With LDA (VWN), we obtain for AuNiB [#31] (with the lattice vectors of PdNiB) a calculated band gap Eg of 0.00 eV.
With PET-OMAD-S (machine-learned potential), we obtain for In₃La₃TlGa₂ [#174] an elastic stiffness constant C44 of 31.50 GPa, a ν_VRH of 0.301, an aggregate compressional wave velocity VP of 3.405 km s⁻¹, a transverse acoustic velocity vT in polycrystalline form of 1.815 km s⁻¹ and a θD from the mean sound velocity of 204.5 K.
With WC, we obtain for B8 BeTe a density of states within about 0.2 eV of the Fermi energy of 0.152 states/eV per atom, an average electron speed at the Fermi level of 5.539 10⁵ m/s and a total energy per atom referenced to the zinc-blende (B3) structure of 431.4 meV atom⁻¹.
With PBEsol, we obtain for ordered Sr₀.₅Ca₀.₅F₂ [#74] a theoretical density of 3.849 g/cc, a mean nearest-neighbour (NN) spacing of 2.383 Å, a cell length a of 7.931 Å, a cell parameter along the b axis of 11.19 Å and a lattice parameter c of 7.920 Å.
With PBEsol, we obtain for In₂Al₂S₅O [#5] (+2% strain applied along the [100] axis) a distance from Al to its farthest first-shell neighbor of 2.037 Å and an average Poisson strain of -0.650 %.
Calculations on SiGe [P63/mmc] with PBEsol yield a density of states within about 0.2 eV of the Fermi energy of 0.463 states/eV per atom, a modulus of rigidity (Hill average) of 30.19 GPa, a Young's modulus E in the Hill approximation of 80.76 GPa, an elastic stiffness constant C11 of 106.5 GPa, an elastic stiffness constant C12 of 51.26 GPa and an elastic stiffness constant C13 of 81.22 GPa.
Calculations on ordered Hf₀.₅Ti₀.₅O₂ [#115] with PBE yield a theoretical density of 7.478 g/cc, a mean nearest-neighbour (NN) spacing of 1.994 Å, a cell length a of 3.510 Å, a lattice parameter c of 5.232 Å and an average Ti-site bond length (4 nearest neighbors) of 1.968 Å. As measured, Hf0.5Ti0.5O2 (Pbcn) has a density of 7.21 g/cm³.
With PBEsol, we obtain for AgBi2 [Cmcm] a cell length a of 7.477 Å, a cell parameter along the b axis of 10.09 Å, a lattice parameter c of 4.410 Å, a theoretical density of 10.50 g/cc, a mean nearest-neighbour (NN) spacing of 3.038 Å and a min. Bi–1NN distance of 3.064 Å.
Calculations on GdNi2Ga10 [Cmcm] with PBE+U yield a cell length a of 8.974 Å, a cell parameter along the b axis of 10.07 Å and a lattice parameter c of 9.646 Å.
Calculations on HfZrTi₂O₈ [#82] with PBEsol+U yield a calculated smallest valence-to-conduction band gap at the same k-point of 3.749 eV.
With PBE, we obtain for AlInN2 [P-4m2] (on the lattice of ScInN2) (remark: without LO-TO splitting) a highest optical phonon frequency at Γ of 493 cm^-1.
Calculations on GaS [#216] with PBE+D3(BJ) yield an E_f of -0.27 eV per atom. As measured, GaS (P63/mmc) has a formation enthalpy of -194.1 kJ/mol (298 K).
With EAM (force field), we obtain for Cu3Au5 [I4/mmm] (-2.4% uniaxial strain along [110], other dimensions held) a strain energy Es of 6.719 meV atom⁻¹ and an applied uniaxial stress (σ > 0 for tension) of -6.347 GPa.
With PET-OMat-S (machine-learned potential), we obtain for Hf₂TiGeSi₄ [#6] (-1.2% strain applied along the [010] axis) a cell volume per atom of 16.8 Å3/atom.
Calculations on Hf₃NbS₈ [#10] (+1.5% strain applied along the [010] axis) with PBE+D3(BJ) yield a cell volume per atom of 20.8 Å3/atom.
Calculations on GaAl₂As₃ [#156] (biaxially strained by +1.5% in the (0001) plane, cell otherwise fixed) with revPBE+D3(BJ) yield a calculated band gap Eg of 1.04 eV.
Calculations on TiVO₄ [#119] (+3.6% strain applied along the [001] axis) with LDA yield a density of states within about 0.2 eV of the Fermi energy of 0.582 states/eV per atom, a spin polarisation in the vicinity of the Fermi level of 89.70 % and a maximum spin magnetic moment on a single atom of 0.730 μB.
With PBEsol, we obtain for wurtzite InAs [#186] a modulus of rigidity (Hill average) of 25.96 GPa, a Young's modulus E in the Hill approximation of 67.55 GPa, an elastic stiffness constant C11 of 94.12 GPa, an elastic stiffness constant C12 of 42.75 GPa, an elastic stiffness constant C13 of 31.51 GPa and an elastic stiffness constant C33 of 110.2 GPa. Experimentally, InAs (F-43m) has a shear modulus of 30.5 GPa (isotropic average) and a Young's modulus of 74 GPa.
Calculations on ordered NiSi₀.₇₅Ge₀.₂₅ [#6] (-2.25% (001) biaxial strain) with PBE yield a distance from Si to its farthest first-shell neighbor of 2.691 Å and an out-of-plane strain normal to (001) of 2.660 %.
With HSE06@PBE, we obtain for K₄CdP₂ [#166] a calculated smallest valence-to-conduction band gap at the same k-point of 1.616 eV.
With PBE, we obtain for RhCo [#187] (biaxially strained by +3% in the (0001) plane, cell otherwise fixed) a calculated band gap Eg of 0.00 eV.
With r2SCAN, we obtain for MnCoPdNi [#47] a net magnetization of 1.69 μB per atom.
Calculations on MnP-type PtSi (+1.5% (001) biaxial strain) with PET-OMAD-S (machine-learned potential) yield a cell volume per atom of 15.1 Å3/atom. As measured, unstrained PtSi (Pnma) has a volume of 14.79 Å³/atom (diffraction).
Calculations on CaAgCoAs2 [I-4m2] (-2.25% biaxial strain in the (110) plane) with PBEsol (remark: not the ground state) yield a density of states within about 0.2 eV of the Fermi energy of 0.665 states/eV per atom, a spin polarisation in the vicinity of the Fermi level of -43.46 %, a maximum spin magnetic moment on a single atom of 0.729 μB, a strain energy Es of 4.331 meV atom⁻¹ and a mean in-plane stress (negative in compression) of -1.798 GPa.
With PBEsol, we obtain for delafossite PdCoO₂ [#166] (under uniaxial strain of -1.5% in the [112̄0] direction, other dimensions fixed) (remark: doubtful) a density of states within about 0.2 eV of the Fermi energy of 0.168 states/eV per atom.
With PBEsol, we obtain for InCrV2O8 [C2/m] (-3% biaxial strain in the (001) plane) a distance from V to its farthest first-shell neighbor of 1.762 Å and an out-of-plane strain normal to (001) of 2.464 %.
Calculations on a sheet of WReO6 (+2.4% biaxial strain in its plane) with PET-MAD-S 1.6 (machine-learned potential) yield a strain energy Es of 18.56 meV atom⁻¹ and an average in-plane stress σ2D (+ tensile, − compressive) of 6.922 N/m.
Calculations on ZrWC₂ [#166] with PBEsol yield a density of states within about 0.2 eV of the Fermi energy of 0.293 states/eV per atom and an average electron speed at the Fermi level of 5.847 10⁵ m/s.
With PBE, we obtain for Ca₂NI [#166] a calculated band gap Eg of 2.29 eV.
Calculations on GaAlAsSb [#160] (external pressure of 2 GPa) with TASK yield a calculated smallest valence-to-conduction band gap at the same k-point of 1.750 eV.
Calculations on Ba₃HfTi₂O₉ [#8] (-1.5% (001) biaxial strain) with PBEsol yield a cell volume per atom of 12.9 Å3/atom.
Calculations on an ultrathin sheet of LiAlI₄ with PBEsol yield an IP of 5.81 eV.